Computed values

rhombohedral ordered PbS0.6Te0.4 (R-3m); DFT (PBE); electron band mass: 0.14 m0
orthorhombic CrZrN2Cl (F222), lattice fixed to that of VZrN2Cl; vdW-DF-C09; maximum atom-resolved spin moment: 2.713 Bohr magnetons
rock-salt GeSe (Fm-3m); DFT (PBEsol); longitudinal sound velocity vl (polycrystalline): 4.788 km/s; transverse elastic wave velocity in the polycrystal: 2.927 km/s; Debye temperature (elastic): 346.4 K
orthorhombic MgZn2HgSe4 (Pmm2); MACE-MPA-0 (machine-learned potential) (remark: without LO-TO splitting); highest Γ-point phonon frequency: 280 cm-1
cubic MnFe3 (Pm-3m), +1% isotropic strain within the (001) plane; DFT (PBEsol) (remark: doubtful); average DOS within approximately ±0.2 eV of the Fermi level: 1.602 states/eV per atom; average band velocity magnitude at EF: 2.803 10⁵ m/s; strain energy Es: 2.306 meV atom⁻¹; mean in-plane stress σ∥ (positive = tensile): 3.829 GPa
FeOCl (P2/c), -0.5% uniaxial strain along [100]; rVV10; longest Cl–neighbour distance in the first coordination sphere: 2.368 angstrom; mean strain normal to the load axis: 0.178 %
tetragonal CaFe2P2 (I4/mmm), 2.5 GPa; DFT (PBEsol); a-axis lattice constant: 3.778 angstrom; lattice parameter c: 9.496 angstrom; mass per unit volume: 5.235 g/cm³; average nearest-neighbor distance: 2.336 angstrom; ⟨dNN⟩ (Ca site, 22-fold coordination): 3.183 angstrom; vs lab value: CaFe2P2 (I4/mmm) at ambient pressure: a = 3.855, c = 9.985 Å (diffraction)
VMn (Pm-3m); DFT (PBEsol); mass per unit volume: 7.702 g/cm³; average nearest-neighbor distance: 2.457 angstrom; a-axis lattice constant: 2.837 angstrom; ⟨dNN⟩ (Mn site, 8-fold coordination): 2.457 angstrom; vs lab value: a = 2.904 Å (powder, X-ray Debye-Scherrer)
hexagonal WS2 (tungsten disulfide) (P63/mmc), -2.4% isotropic strain within the (0001) plane; HSE06 hybrid DFT; computed Eg: 1.42 eV; vs lab value: unstrained WS2 (2H, P63/mmc): band gap = 1.35 eV (bulk)
tetragonal SrBaOsO4 (I4mm); HSE06 hybrid DFT; computed Eg: 0.00 eV
tetragonal Ti2Ta2NbNi5 (P4/mmm); SevenNet-0 (machine-learned potential); formation energy per atom: -0.22 eV atom⁻¹
monoclinic Hf2W2N5 (C2/m); DFT-LDA; shortest N nearest-neighbour distance: 2.001 angstrom; longest N–neighbour distance in the first coordination sphere: 2.221 angstrom
rock salt aluminum arsenide; GFN1-xTB (tight binding); ΔE relative to the ZB phase: -83.81 meV atom⁻¹
trigonal BeCdNCl (P3m1); DFT (PBEsol); a-axis lattice constant: 3.589 angstrom; lattice parameter c: 6.162 angstrom; mass per unit volume: 4.128 g/cm³; average nearest-neighbor distance: 1.881 angstrom; shortest Cd nearest-neighbour distance: 2.156 angstrom; longest Cd–neighbour distance in the first coordination sphere: 2.156 angstrom
cubic Rh2MnSi (Fm-3m); DFT (PBEsol); formation energy per atom: -0.58 eV atom⁻¹
B2 AgMg; PET-OMat-S (machine-learned potential); longitudinal sound velocity vl (polycrystalline): 4.105 km/s; transverse elastic wave velocity in the polycrystal: 2.182 km/s; Debye temperature (elastic): 274.3 K